Compound & Space group & System & experiment & Method & Result \\
\hline
MgVO3 & P-1 & element: O & - & r²SCAN+U & energy of a vacancy of O in a face 3.88 eV \\
hexagonal Na₃Sb & P6₃/mmc, #194 & - & density = 2.67 g/cm³ (hexagonal, calculated density) & r²SCAN+rVV10 & density 2.77 g/cm³; energy above competing phases -83 meV/atom; cohesive energy 2.12 eV/atom \\
sodium zirconium sulfide Na₂ZrS₃ & C2/m, #12 & - & - & r²SCAN & depth of the self-trapped electron's level 0.76 eV; electron self-trapping energy 0.17 eV; self-trapping energy of an electron on a metal or metalloid 0.17 eV \\
Mn₂Fe₃Al₃ intermetallic & Cm, #8 & - & - & r²SCAN & density 5.70 g/cm³; energy above competing phases 65 meV/atom; cohesive energy 4.10 eV/atom; states at Fermi level 0.50 per eV per atom \\
calcium molybdenum oxide Ca₃Mo₂O₇ & Cmc2₁, #36 & - & - & r²SCAN, with PBEsol+U's ε∞ & static dielectric constant 19 \\
cubic SrTiO3 & Pm-3m & (110) surface & SrTiO3 (Pm-3m): electron affinity = 3.9 eV; SrTiO3 (cubic perovskite, Pm-3m): ionisation energy = 7.5 eV ((001) face, photoelectron spectroscopy) & HSE06, as a correction to r²SCAN+rVV10 & ionisation energy by HSE06 7.13 eV; electron affinity by HSE06 3.77 eV \\
Al₂MgSiN₄ & Pmn2₁, #31 & - & - & DD-RSH-CAM & calculated band gap by DD-RSH-CAM 6.58 eV \\
AgZn2BO4 & I-42m & neutral O vacancy, O-rich & - & r²SCAN+rVV10 & formation energy 3.8 eV \\
calcium lanthanum palladium silicide CaLaPd₄Si₄ & P4/mmm, #123 & (1 0 0) slab & - & r²SCAN & surface energy 1.3 J/m2 \\
palladium bismuth sulfide Pd₃Bi₂S₂ & I2₁3, #199 & - & - & r²SCAN & bulk modulus 72 GPa \\
Cs₁₆TeF₁₅ & Fm3̄m, #225 & - & - & HSE06 & calculated band gap 0.0 eV \\
V & Pm3̄n, #223 & spin-paired calculation & V (Im-3m): volume = 13.78 Å³/atom (diffraction) & r²SCAN+rVV10 & volume 13 Å³/atom \\
Co5Ni & P-62m & - & - & r²SCAN & largest atomic moment 1.91 μB; magnetisation 1.74 T; size of the spin polarisation at Fermi level 69 %; lead of parallel spins over the best other order 145 meV per magnetic atom \\
calcium tin telluride CaSn₄Te₅ & I4/mmm, #139 & temperature: 300, doping: 20 & - & r²SCAN & complexity factor with 10²⁰ electrons per cm³ at 300 K 3.9; ratio of the best axis's peak power factor with electrons at 300 K to the worst axis's at that doping 3.0; complexity factor with 10²⁰ holes per cm³ at 300 K 7.6; ratio of the best axis's peak power factor with holes at 300 K to the worst axis's at that doping 1.5 \\
La₃Ni₆Zn₅ intermetallic & Immm, #71 & - & - & r²SCAN+rVV10 & volume 17 Å³/atom \\
C₆N₄ & P2₁/c, #14 & (0 1 0) slab & - & r²SCAN+rVV10 & surface energy 0.2 J/m2 \\
Li2In3SbO8 & R-3m & - & - & r²SCAN & density 5.61 g/cm³; energy above competing phases 45 meV/atom; cohesive energy 4.38 eV/atom \\
As₂SeS₂ & P2₁/c, #14 & - & - & r²SCAN+rVV10 & net magnetic moment 0.0 μB/atom \\
Zn₂GeSe₄ & I4̄2m, #121 & - & - & r²SCAN+rVV10 & net magnetic moment 0.0 μB/atom \\
thorium tantalum nitride ThTaN₃ & Pnma, #62 & neutral N-site vacancy (V_N) & - & r²SCAN & change of the net moment by a vacancy 0.00 μB \\
Ba2Bi & I4/mmm & - & - & PBEsol & formation energy -0.8 eV/atom \\
NaCl-type YSb & - & - & - & r²SCAN & surface energy of the lowest termination of the easiest face 0.60 J/m²; work function of the lowest termination of the easiest face 4.07 eV \\
Ti₃Se₃S & P6₃/m, #176 & - & - & r²SCAN+rVV10 & volume 20 Å³/atom \\
lanthanum bismuth sulfide LaBi₃S₆ & P2₁/m, #11 & neutral Bi-site vacancy (V_Bi), μ_Bi at the Bi-rich limit & - & r²SCAN+rVV10 & formation energy 3.1 eV \\